DFT results

Calculations on Ti$_4$PbSiN$_2$ (P-6m2) (using the Ti$_4$SnSiN$_2$ cell parameters) with GGA-PBEsol yield a density of states within about 0.2 eV of the Fermi level of 0.619 states/eV per atom, a shear modulus (Hill average) of 86.04 GPa, a Young's modulus (Hill average) of 222.4 GPa, an elastic constant C11 of 265.1 GPa, an elastic constant C12 of 109.8 GPa and an elastic constant C13 of 144.2 GPa.
With r2SCAN meta-GGA, we obtain for Hf$_4$Ru$_5$Zn (P4/mmm) a density of states within about 0.2 eV of the Fermi level of 0.329 states/eV per atom.
With r2SCAN meta-GGA, we obtain for Zr$_3$TaGa$_2$ (P-3m1) a density of states within about 0.2 eV of the Fermi level of 0.752 states/eV per atom.
Calculations on Li3GaTe4 (I-42m) with r2SCAN meta-GGA yield a density of states within about 0.2 eV of the Fermi level of 0.455 states/eV per atom.
With HSE06 hybrid DFT, we obtain for Ti₃MoCN (Amm2) a density of states within about 0.2 eV of the Fermi level of 0.374 states/eV per atom.
With MS-PBEl, we obtain for Pt4S (P-421c) (remark: doubtful: the average over energy may be far from the value at the Fermi level itself, and can even change the other way) a density of states within about 0.2 eV of the Fermi level of 0.486 states/eV per atom.
When unstrained MnPtSn (cubic half-Heusler, F-43m) is measured, the ordered moment is 3.52 μB (for Mn, 2 K, powder neutron diffraction). Calculations on MnPtSn (F-43m) (using the UPtSn cell parameters) with r²SCAN+SOC yield a density of states within about 0.2 eV of the Fermi level of 0.597 states/eV per atom, a largest spin moment on one atom of 4.313 μB and a largest orbital moment on one atom, in size of 0.008 μB.
Calculations on Fe$_6$PtPdNi$_2$ (P4mm) (-4.5% biaxial strain parallel to (001)) with TM yield a density of states within about 0.2 eV of the Fermi level of 0.666 states/eV per atom, a spin polarisation near the Fermi level of -48.73 % and a largest spin moment on one atom of 2.729 μB.
Calculations on TaW$_2$Al (Fm-3m) (using the TaW$_2$Cu cell parameters) with GGA-PBEsol yield a density of states within about 0.2 eV of the Fermi level of 0.863 states/eV per atom and a mean Fermi velocity of 4.617 10⁵ m/s.
With optB86b-vdW, we obtain for UIr2Ge2 (I4/mmm) (+1% biaxial strain in the (001) plane) (remark: not the ground state) a density of states within about 0.2 eV of the Fermi level of 1.590 states/eV per atom, a spin polarisation near the Fermi level of 66.70 % and a largest spin moment on one atom of 2.022 μB.
Calculations on Ca$_2$Pt$_2$Al (Immm) (uniaxially strained by -0.75% along [001]) with DFT-LDA yield a density of states within about 0.2 eV of the Fermi level of 0.416 states/eV per atom.
Calculations on AgNi2AlTe4 (I-42m) with GGA-PBEsol yield a density of states within about 0.2 eV of the Fermi level of 0.642 states/eV per atom, a shear modulus (Hill average) of 11.36 GPa, a Young's modulus (Hill average) of 32.19 GPa, an elastic constant C11 of 74.64 GPa, an elastic constant C12 of 58.79 GPa and an elastic constant C13 of 60.81 GPa.
Calculations on Mg$_2$Fe$_2$Ge$_2$N (C2/m) (+0.5% biaxial strain parallel to (010)) with GGA-PBEsol yield a density of states within about 0.2 eV of the Fermi level of 0.502 states/eV per atom.
With r2SCAN meta-GGA, we obtain for Fe$_6$CGe$_2$ (P-62m) a density of states within about 0.2 eV of the Fermi level of 0.416 states/eV per atom, a spin polarisation near the Fermi level of -44.16 %, a shear modulus (Hill average) of 76.33 GPa, a Young's modulus (Hill average) of 201.9 GPa, an elastic constant C11 of 268.8 GPa and an elastic constant C12 of 163.9 GPa.
With rev-vdW-DF2, we obtain for Sr$_2$CdGeN (P2$_1$/m) (using the Sr$_2$ZnGeN cell parameters) a density of states within about 0.2 eV of the Fermi level of 0.422 states/eV per atom.
With GGA-PBEsol, we obtain for CuZnO2 (P3m1) (-1% uniaxial strain along [1-100]) a density of states within about 0.2 eV of the Fermi level of 0.660 states/eV per atom, a mean Fermi velocity of 2.207 10⁵ m/s and an energy relative to the unstrained cell of 0.428 meV/atom.